Ba2ZnV2O8 (P21/c): theory against experiment

### Volume
| source | value | notes |
|---|---|---|
| expt. | 15.12 Å³/atom | diffraction |
| HSE | 15.36 Å³/atom | calculated |
| r2SCAN+D4 | 15.05 Å³/atom | calculated |
| GGA-PBE | 15.74 Å³/atom | calculated |
| r2SCAN+D3 | 14.99 Å³/atom | calculated |
| GGA-PBEsol | 14.88 Å³/atom | calculated |
| r2SCANh | 15.15 Å³/atom | calculated |
| r2SCAN+rVV10 | 14.93 Å³/atom | calculated |
| optB88-vdW | 15.27 Å³/atom | calculated |
| B3LYP | 15.96 Å³/atom | calculated |
| rVV10 | 15.46 Å³/atom | calculated |
| r²SCAN | 15.21 Å³/atom | calculated |
| BEEF-vdW | 16.08 Å³/atom | calculated |
| LAK | 15.57 Å³/atom | calculated |
| PBE0 | 15.33 Å³/atom | calculated |